DFT (PBEsol) run on O3SiZn (Pnma, no. 62) finished: ε(0) = 19.6
r2SCAN meta-GGA run on ZrTiCo2Bi2 (P-4m2) (remark: doubtful) finished: ε(0) = 31.3
DFT (PBE) run on CdMgO4Pb2 (Pm, no. 6), [001], [010] shear strain component = +3.6% finished: ε(0) = 11.5
DFT (PBE) run on rock-salt AgCl (Fm-3m), +1% biaxial strain in the (001) plane finished: ε(0) = 16.6; vs experimental value: unstrained AgCl (Fm-3m): static permittivity 11.15 (298 K)
DFT (PBEsol) run on fluorite-type F2Sr finished: ε(0) = 7.3; vs experimental value: static permittivity 6.5 (300 K, 500 Hz to 100 GHz)
DFT (PBEsol) run on B1 HLi, +2% isotropic strain within the (001) plane finished: ε(0) = 15.2; vs experimental value: unstrained HLi (Fm-3m): static permittivity 12.9
DFT-LDA run on Na2PdC2 (P-3m1) (remark: doubtful) finished: ε(0) = 12.2
DFT (PBE) run on sphalerite (SZn), +1.2% isotropic strain within the (001) plane finished: ε(0) = 9.5; vs experimental value: unstrained SZn (sphalerite, F-43m): static permittivity 8.3 (mineral)
PBE+D3(BJ) run on Al2SeS (P-3m1) finished: ε(0) = 8.3
DFT (PBEsol) run on GeO4Ti (Cmmm, no. 65) (remark: doubtful) finished: ε(0) = 65.2
DFT (PBEsol) run on Al2O3 (P3121) finished: ε(0) = 7.6; vs experimental value: Al2O3 (phase not stated): static permittivity 9.5 (ceramic, at 1 MHz)
DFT (PBE) run on Sr2AlSbO6 (Fm-3m), +0.75% uniaxial strain along [110] finished: ε(0) = 21.3
DFT (PBE) run on ordered NaCl0.5Br0.5 (R-3m, no. 166) finished: ε(0) = 6.8
DFT (PBEsol) run on CsCNS (Pnma), +2.4% shear strain between [010] and [001] finished: ε(0) = 6.0
DFT (PBEsol) run on ordered AlP0.6As0.4 (Imm2, no. 44) (remark: doubtful) finished: ε(0) = 10.9
DFT (PBE) run on HfO6Pb2Ti (Pmm2, no. 25), -1.6% isotropic strain within the (001) plane finished: ε(0) = 88.5
DFT (PBEsol) run on cubic CsCdCl3 (Pm-3m) finished: ε(0) = 12.2
DFT (PBEsol) run on ordered Mg0.5Zn0.5O (P3m1, no. 156), (10-10) in-plane biaxial strain of -3%, no out-of-plane cell relaxation finished: ε(0) = 13.5
PBE+D3(BJ) run on O4Sn3Zn (I4mm, no. 107) finished: ε(0) = 16.5
DFT (PBE) run on Sc3InN4 (C2/m), +1.5% biaxial strain in the (001) plane finished: ε(0) = 57.6
DFT (PBEsol) run on Mg2O3Zn (P-3m1, no. 164), -0.8% isotropic strain within the (0001) plane finished: ε(0) = 13.3
DFT-LDA run on ordered ZnS0.5Se0.5 (P3m1, no. 156), (0001) in-plane biaxial strain of +1.5%, no out-of-plane cell relaxation finished: ε(0) = 9.6
DFT (PBEsol) run on Ba2ZrSnO6 (Fm-3m), on the lattice of Ba2TiSnO6 finished: ε(0) = 21.9
DFT (PBEsol) run on AlKMo2O8 (P-3m1, no. 164), under 3 GPa finished: ε(0) = 6.7